* Hf2ZrNi4P4 (I-42m, no. 121): r2SCAN formation energy -0.95 eV per atom
* ZnGeSi2N4 (I-4, no. 82): r2SCAN calculated band gap E_g 0.00 eV
* Pu4BiP3 (Pm-3m, no. 221): HSE06 net magnetization 2.49 μB/atom
* MoW3Te8 (Pm): rVV10 volume 27.0 Å3/atom
* GdCoPbSi2 (Aem2, no. 39), at 10 GPa: HSE06 density of states within about 0.2 eV of the Fermi energy 0.274 states/eV per atom, spin polarization ratio near the Fermi energy 3.01 %, largest local spin magnetic moment μ_spin 7.075 μ_B
* Mg2CdZn2Se5 (I-4m2, no. 119): WC K_0 58 GPa
* Li2HCl (R-3m, no. 166): vdW-DF-cx conduction-band effective mass 0.48 m_e
* chalcopyrite AgGaS2: HSE06 conduction-band effective mass 0.19 m_e
* Sc2Al3SiGe (P-1), +1.5% biaxial strain in the (001) plane: HSE06 calculated band gap E_g 0.00 eV
* Li2WS4 (I-42m, no. 121): r²SCAN-L calculated direct band gap 2.208 eV
* AuNi2Sn3 (P6_3/mmc, no. 194): WC (remark: doubtful: it includes the strain energy of another functional's geometry) formation energy -0.30 eV per atom
* Mn3Co (P-4m2): MACE-MPA-0 (machine-learned potential) θ_D from elastic constants 514.7 K
* Cr4AgZnSe8 (F-43m, no. 216): LDA volume 19.8 Å3/atom
* orthorhombic BaTiO3, shear strain of +4.5% between the [010] and [100] directions: DD-RSH-CAM calculated band gap E_g 4.98 eV; vs observed: unstrained BaTiO3 (P4mm): band gap 3.2 eV
* CaFeSb2 (P4/nmm, no. 129): PBEsol (remark: doubtful) magnetocrystalline anisotropy energy (positive for an easy axis) -0.072 meV atom⁻¹
* CClN (I4mm, no. 107): r²SCAN+rVV10 calculated band gap E_g 6.09 eV
* SrTlO6I (P312, no. 149): r2SCAN Hill-averaged shear modulus G_H 35.54 GPa, Young's modulus (Voigt–Reuss–Hill average) 93.58 GPa, c11 178.3 GPa, c12 105.5 GPa, c13 48.60 GPa
* BaRhPb3 (I4mm, no. 107): PBEsol+DMFT largest persistent d-electron local moment in the paramagnet 0.046 μ_B, maximum equal-time d-shell moment 1.123 μ_B, quasi-particle mass in units of the bare band mass 1.043
* ScPt6Ag (P4/mmm, no. 123): r²SCAN-L density of states within about 0.2 eV of the Fermi energy 0.982 states/eV per atom
* CuInSeS (P-4, no. 81): M06 calculated direct band gap 1.435 eV; vs observed: CuInSeS (alloy, I-42d): band gap 1.2 eV
* FeCo3Au3 (Cm, no. 8), under uniaxial strain of +3% in the [100] direction, other dimensions fixed: r2SCAN density of states within about 0.2 eV of the Fermi energy 0.597 states/eV per atom, spin polarization ratio near the Fermi energy -57.99 %, largest local spin magnetic moment μ_spin 3.188 μ_B, strain-induced change in total energy 7.171 meV atom⁻¹, uniaxial normal stress (compression negative) 5.059 GPa
* CoPt6Sn (P4/mmm, no. 123), biaxial ε_∥ = -1%, (001) plane: r2SCAN net magnetization 0.47 μB/atom
* Mn3FeHg2Al2 (Fmmm, no. 69): optPBE-vdW net magnetization 1.37 μB/atom
* Zr4Pd3Au (Pm, no. 6): r²SCAN+D3(BJ)-ATM formation energy -0.64 eV per atom
* Pd8Sn3 (C2/m, no. 12): MS0 (remark: doubtful: it includes the strain energy of another functional's geometry) formation energy -0.53 eV per atom
* HfTiN2 (Pmmn, no. 59): PET-OMat-S (machine-learned potential) formation energy -1.79 eV per atom
* Ta4BC (P4/mbm, no. 127): r²SCAN+rVV10 density of states within about 0.4 eV of the Fermi energy 0.427 states/eV per atom
* C5FeS5 (C2/c, no. 15), at 4 GPa: r²SCAN+rVV10 cell length a 11.93 Å, b lattice parameter 6.956 Å, c-axis lattice parameter 10.41 Å, mass per unit volume 2.338 g/cm3, mean nearest-neighbor separation 1.559 Å, shortest Fe nearest-neighbour distance 1.755 Å
* anticotunnite Mg2Si: PBEsol+D3(BJ) density of states within about 0.4 eV of the Fermi energy 0.224 states/eV per atom
* VCo2Ga (Fm-3m, no. 225): r2SCAN θ_D from elastic constants 522.2 K
* Mn3Co4Pd (P-4m2, no. 115): MVS net magnetization 0.37 μB/atom
* Cs3AuGe4 (Pmmn, no. 59): PBEsol volume 35.1 Å3/atom; vs observed: volume 35.69 Å³/atom (diffraction)